DFT results

Formula; Space group; Case; Theory; Remark; Result; observed
Hf2 N4 Nb1 V1; C2/m, No. 12; -; SevenNet-l3i5 (machine-learned potential); -; E_f -1.38 eV/atom; -
N2 Sr1 Ti1; P4/nmm, No. 129; at 10 gigapascals; HSE06 hybrid DFT; -; computed band gap 1.76 eV; N2 Sr1 Ti1 (P4/nmm) at ambient pressure: band gap = 1.63 eV (polycrystal, optical absorption edge)
Al1 Nb6 Sb1; Pm-3, No. 200; -; LAK; -; cell volume per atom 19.0 Å³ per atom; -
VSnS3Se; P3m1; -; GGA-PBE; -; net magnetization 0.17 Bohr magnetons per atom; -
Al1 Ga1 N1 P1; P3m1, No. 156; -; r2SCAN+rVV10; -; cell volume per atom 15.4 Å³ per atom; -
As2 In3 P1; Imm2, No. 44; -; revPBE; doubtful: it includes the strain energy of another functional's geometry; E_f -0.25 eV/atom; -
Lu1 O8 Sc1 Ta2; Cm, No. 8; uniaxial [100] strain of -3%; r2SCAN meta-GGA; -; CBM effective mass 0.94 m₀; -
Ca1 Co2 O4; Pnma, No. 62; -; r2SCAN meta-GGA; -; CBM effective mass 1.87 m₀; -
SrS2 (strontium disulfide); I4/mcm, No. 140; -; WC; -; bulk modulus K 56 GPa; -
wurtzite GaSb; P63mc; -; GGA-PBEsol; -; "lattice parameter a 4.309 Å; c lattice constant 7.103 Å; mass density 5.569 g/cm³; mean distance to the closest neighbouring atom 2.644 Å"; GaSb (F-43m): density = 5.619 g/cm³ (single crystal, 293 K)
Cd3 Te4 Zn1; Pm, No. 6; -; GLLB-SC; -; reciprocal of the direction-averaged inverse hole effective mass 0.262 m₀; -
orthorhombic cesium lead tribromide; -; -; GGA-PBEsol; -; cell volume per atom 36.7 Å³ per atom; volume = 39.66 Å³/atom (293 K, diffraction)